Simulation summary

At the r²SCAN level, Fe<sub>3</sub>B<sub>4</sub> (#71) shows a ρ of 6.47 g/cm3, an energy relative to competing phases of 71 meV/atom, an E<sub>coh</sub> per atom of 5.68 eV atom⁻¹ and a Fermi-level density of states of 0.26 per eV per atom. At the the study of adsorption in HSE06+D4 (starting from r2SCAN's structures) level, the (111) surface plane of Na<sub>2</sub>Sr<sub>6</sub>Ni (#225) shows a H adsorption energy (HSE06+D4) of -0.84 eV, a HSE06-D4 adsorption energy of CO of -1.32 eV and a ΔΔE_ads(H − CO) with the D4-corrected HSE06 hybrid functional of 0.48 eV. According to r2SCANh, Zr<sub>3</sub>Ni<sub>3</sub>Sb<sub>4</sub> (#220) has an atomic volume of 19 Å³ per atom. When it is measured, the volume is 18.60 Å³/atom (295 K, diffraction). At the r2SCAN+rVV10 level, HgCd<sub>2</sub>Te<sub>2</sub>S (#36) shows a ρ of 6.32 g/cm3, an energy relative to competing phases of 55 meV/atom and an E<sub>coh</sub> per atom of 2.33 eV atom⁻¹. According to r²SCAN, CoNi7Si8 (Pm) has a heat of formation of -0.5 eV atom⁻¹. At the the study of a defect (r2SCAN, along one configuration coordinate) level, the point defect As<sub>O</sub> in zirconium dioxide (#29) shows a FWHM of the defect emission band at room temperature of 0.57 eV and a defect electron-phonon coupling strength (Huang-Rhys S) of 14.0. At the r2SCAN+D4 level, Zr3TaSe8 (R-3m) shows a heat of formation of -1.4 eV atom⁻¹. At the r²SCAN level, an isolated Cu impurity in Hf<sub>3</sub>AlC (#63) shows a copper heat of solution of -0.15 eV, a solution energy of Cu referenced to its chemical potential at saturation of 0.31 eV, a ΔV<sub>rel</sub>(Cu) of -3.4 Å³ and an enthalpy of solution at saturation relative to that from the pure element of 0.46 eV. At the r²SCAN level, ScHf<sub>5</sub>N<sub>6</sub> (#12) shows a ρ of 12.26 g/cm3, an energy relative to competing phases of 14 meV/atom, an E<sub>coh</sub> per atom of 7.35 eV atom⁻¹ and a Fermi-level density of states of 0.28 per eV per atom. At the r²SCAN level, La<sub>2</sub>InGe<sub>2</sub> (#127) shows a mean energy for a set of vacant lattice sites of 1.32 eV. At the r2SCAN+rVV10 level, the (10-12) surface plane of SrGaGe<sub>2</sub> (#164) shows a work function of 3.6 eV. According to r²SCAN, CoOs<sub>7</sub> (#187) has an elongation of the Wulff shape of 1, a Wulff shape flatness of 1.08, a weighted surface energy γ̄ (Wulff shape) of 3.47 J/m2, an energy of formation for a particle 5 nanometres in size of 0.452 eV atom⁻¹, a sphericity of the Wulff shape of 0.96 and a proportion of the equilibrium crystal habit covered by {0001} faces of 16.7 %. At the r²SCAN level, the neutral point defect v<sub>O</sub> in MgCdZn<sub>2</sub>O<sub>4</sub> (#6) shows a change in total supercell magnetisation on introducing a vacancy of 0.00 Bohr magnetons. According to r²SCAN, the neutral point defect v<sub>Zn</sub> in Li<sub>5</sub>RhZn<sub>2</sub> (#166) has a change in total supercell magnetisation on introducing a vacancy of 0.00 Bohr magnetons. According to r2SCAN+rVV10, the (010) surface plane of Cu<sub>2</sub>HgIn<sub>2</sub>S<sub>5</sub> (#8) has an electron affinity χ from a semilocal functional of 4.91 eV and a semilocal ionisation potential IP = E<sub>vac</sub> − E<sub>V</sub> of 4.98 eV. According to HSE06, beta-lithium orthovanadate has a calculated band gap E<sub>g</sub> of 5.7 eV. In experiments on it, the optical gap is 3.87 eV (single crystal, UV-visible transmission edge).